TiTaRe2Mo4 in R-3m
functional: DFT (r2SCAN)
V/N: 16 A^3/atom

rhombohedral AuCa₂P in R3m
functional: optB88-vdW
V/N: 27 A^3/atom

tetragonal AlGaCu in I4mm
functional: DFT (PBEsol)
V/N: 14 A^3/atom

monoclinic Rb₂HOBr in P2₁/m, +0.5% uniaxial strain along [001]
functional: PET-MAD-S 1.6+D3(BJ) (machine-learned potential)
V/N: 26 A^3/atom

tetragonal TiZr₄HfN₆ in P4mm
functional: PET-OMat-S (machine-learned potential)
V/N: 12 A^3/atom

orthorhombic AuPdPtMg in Pmmm
functional: DFT (LDA)
V/N: 15 A^3/atom

cubic HgBaCsSb in F4̄3m
functional: DFT (LDA)
V/N: 36 A^3/atom

rock-salt CaO in Fm-3m
functional: revTPSS
V/N: 14 A^3/atom
measured: volume 13.94 Å³/atom (298 K, diffraction)

orthorhombic Th₂ZnMgN₄ in Pmm2
functional: hybrid DFT (HSE06)
V/N: 16 A^3/atom

rhombohedral NbCsCl₆ in R3̄
functional: DFT (LDA)
V/N: 26 A^3/atom

monoclinic VHgCdO₄ in Cm
functional: PET-OMat-S (machine-learned potential)
V/N: 14 A^3/atom

tetragonal Ge₄SSe₂Te in P4/mmm
functional: PET-OMat-S (machine-learned potential)
V/N: 23 A^3/atom

rhombohedral HgCd₃MgTe₅ in R3m
functional: DFT (r2SCAN)
V/N: 35 A^3/atom

Lu3TaO7 in C2221
functional: PET-OMAD-S (machine-learned potential)
V/N: 13 A^3/atom

rhombohedral SnZnPAs in R3m
functional: DFT (PBEsol)
V/N: 24 A^3/atom

orthorhombic Cu₃La₂Si in Pmm2
functional: AM05
V/N: 21 A^3/atom